Computed values

Task: estimate the DFT (PBEsol) result for tetragonal Sn2HfRuO6 [P4/mmm].
Answer: N(E) within ~0.2 eV of EF 0.386 states/eV per atom, spin polarization near EF 6.86 % and maximum local spin moment 0.709 μ_B

Q: What does DFT (PBE) give for cubic Mn [Im-3m]?
A: The N(E) within ~0.2 eV of EF is 2.048 states/eV per atom, the average Fermi velocity is 2.636 10⁵ m/s, the spin polarization near EF is 51.38 % and the maximum local spin moment is 0.790 μ_B.
In the lab, Mn (α, I-43m) shows an ordered moment of 0.5 μB (for Mn, neutron diffraction).

Task: estimate the AM05 result for trigonal CaCuAlSb2 [P3m1] ((0001)-plane biaxial strain: +1.5%, cell clamped out of plane).
Answer: N(E) within ~0.2 eV of EF 0.096 states/eV per atom

Task: estimate the DFT (PBE) result for hexagonal NbN [P-62m].
Answer: N(E) within ~0.2 eV of EF 0.147 states/eV per atom and total energy with respect to the WC structure type -11.38 meV per atom

Task: estimate the DFT (r2SCAN) result for hexagonal Ni3CuIn2 [P-6m2] (under 12 GPa pressure).
Answer: N(E) within ~0.2 eV of EF 0.465 states/eV per atom

Q: What does DFT (PBE) give for V3Mn3Si2 [Pm]?
A: The N(E) within ~0.2 eV of EF is 0.854 states/eV per atom.

Q: What does DFT (r2SCAN) give for B2 AuZn [Pm-3m]?
A: The N(E) within ~0.2 eV of EF is 0.226 states/eV per atom, the VRH shear modulus G is 24.33 GPa, the polycrystalline Young's modulus (Hill) is 68.88 GPa, the elastic stiffness coefficient c11 is 145.4 GPa, the elastic stiffness coefficient c12 is 131.2 GPa and the elastic stiffness coefficient c44 is 51.79 GPa.
In the lab, it shows a C11 of 147.4 GPa (single crystal, experiment), a C12 of 126.3 GPa (single crystal, ultrasonic pulse echo) and a C44 of 66.6 GPa (single crystal, 0 K, resonant ultrasound spectroscopy).

Task: estimate the DFT (r2SCAN) result for a sheet of HfTaS2Te2.
Answer: N(E) within ~0.2 eV of EF 0.485 states/eV per atom

Q: What does DFT (r2SCAN) give for monoclinic GeSi3C3Sn [Cm] ((100)-plane biaxial strain: +1%, cell clamped out of plane)?
A: The N(E) within ~0.2 eV of EF is 0.073 states/eV per atom, the ΔE vs. the undeformed cell is 3.169 meV per atom and the mean biaxial stress (tension positive) is 3.718 GPa.

Task: estimate the WC result for monoclinic Hf3Zr2C5 [C2/m] (uniaxially strained by +1.6% along [001], zero transverse strain).
Answer: N(E) within ~0.2 eV of EF 0.148 states/eV per atom

Q: What does DFT-LDA give for trigonal Au2PbSnS5 [P3m1]?
A: The N(E) within ~0.2 eV of EF is 0.487 states/eV per atom.

Task: estimate the DFT (PBE) result for tetragonal AuPd [P4/mmm] (lattice parameters set to AuCu values).
Answer: N(E) within ~0.2 eV of EF 0.734 states/eV per atom, VRH shear modulus G 43.50 GPa, polycrystalline Young's modulus (Hill) 123.6 GPa, elastic stiffness coefficient c11 300.7 GPa, elastic stiffness coefficient c12 215.7 GPa and elastic stiffness coefficient c13 260.1 GPa

Q: What does vdW-DF-C09 give for NbWC [P3m1] (+1% uniaxial strain along [11-20])?
A: The N(E) within ~0.2 eV of EF is 0.363 states/eV per atom, the average Fermi velocity is 6.267 10⁵ m/s, the ΔE vs. the undeformed cell is 1.736 meV per atom and the axial stress under uniaxial loading (tensile positive) is 4.217 GPa.

Q: What does DFT (PBE) give for tetragonal WAg3 [I4/mmm]?
A: The N(E) within ~0.2 eV of EF is 0.983 states/eV per atom and the average Fermi velocity is 2.185 10⁵ m/s.

Q: What does DFT-LDA give for orthorhombic ZrTiSi2 [Pmn21] (-1.5% [010] uniaxial strain) (remark: doubtful: the average over energy may be far from the value at the Fermi level itself, and can even change the other way)?
A: The N(E) within ~0.2 eV of EF is 0.295 states/eV per atom.

Q: What does r2SCAN+rVV10 give for trigonal SnTi2CGe2 [P3m1]?
A: The N(E) within ~0.2 eV of EF is 0.514 states/eV per atom.

Task: estimate the DFT (r2SCAN) result for trigonal MoNb2CN2 [P3m1].
Answer: N(E) within ~0.2 eV of EF 0.482 states/eV per atom

Task: estimate the TPSS result for BaMnPAs [I4/mmm] (remark: doubtful).
Answer: N(E) within ~0.2 eV of EF 0.263 states/eV per atom

Q: What does optB86b-vdW give for tetragonal AuGaSeTe [P4/mmm] (remark: doubtful)?
A: The N(E) within ~0.2 eV of EF is 0.641 states/eV per atom.

Q: What does DFT (PBE) give for cubic ScN [Fm-3m] (lattice parameters set to TiN values)?
A: The N(E) within ~0.2 eV of EF is 0.040 states/eV per atom.

Task: estimate the DFT (PBEsol) result for rhombohedral BiRuO3 [R3c] (+0.75% [0001] uniaxial strain).
Answer: N(E) within ~0.2 eV of EF 0.701 states/eV per atom

Task: estimate the AM05 result for cubic WFe2Al [Fm-3m] (lattice parameters set to NbFe2Al values).
Answer: N(E) within ~0.2 eV of EF 0.860 states/eV per atom, average Fermi velocity 1.783 10⁵ m/s, spin polarization near EF 86.64 % and maximum local spin moment 0.530 μ_B

Task: estimate the DFT (PBEsol) result for tetragonal Pd5TlAs [P4/mmm].
Answer: N(E) within ~0.2 eV of EF 0.150 states/eV per atom

Task: estimate the DFT (PBEsol) result for trigonal VSnS3Se [P3m1].
Answer: N(E) within ~0.2 eV of EF 0.417 states/eV per atom, spin polarization near EF 75.93 % and maximum local spin moment 1.155 μ_B

Q: What does DFT (PBEsol) give for trigonal Ge5Sn3 [P3m1] (remark: doubtful)?
A: The N(E) within ~0.2 eV of EF is 0.071 states/eV per atom.

Q: What does PBE+D3 give for monoclinic La5N4As [C2/m]?
A: The N(E) within ~0.2 eV of EF is 0.124 states/eV per atom.

Task: estimate the PBE+SOC result for rock-salt HfC (+1% [001] uniaxial strain).
Answer: N(E) within ~0.2 eV of EF 0.134 states/eV per atom

Task: estimate the DFT (r2SCAN) result for a sheet of TeMoO6 (lattice parameters set to WMoO6 values) (remark: doubtful).
Answer: N(E) within ~0.2 eV of EF 0.130 states/eV per atom

Task: estimate the DFT (PBEsol) result for L12 TaIr3 [Pm-3m].
Answer: N(E) within ~0.2 eV of EF 0.369 states/eV per atom and average Fermi velocity 6.014 10⁵ m/s

Task: estimate the DFT (PBEsol) result for cubic MnAuSb [F-43m] (remark: not the ground state).
Answer: N(E) within ~0.2 eV of EF 0.478 states/eV per atom, average Fermi velocity 4.591 10⁵ m/s, spin polarization near EF -38.91 % and maximum local spin moment 4.092 μ_B
In experiments on it, the ordered moment is 4.2 μB (for Mn).

Q: What does DFT (PBE) give for orthorhombic HfTiGe2 [Pmma] (ε_biax = +1% in the (001) plane)?
A: The N(E) within ~0.2 eV of EF is 0.496 states/eV per atom.

Task: estimate the DFT (PBE) result for tetragonal HfZr4N5 [I4/m] (-1% [001] uniaxial strain).
Answer: N(E) within ~0.2 eV of EF 0.314 states/eV per atom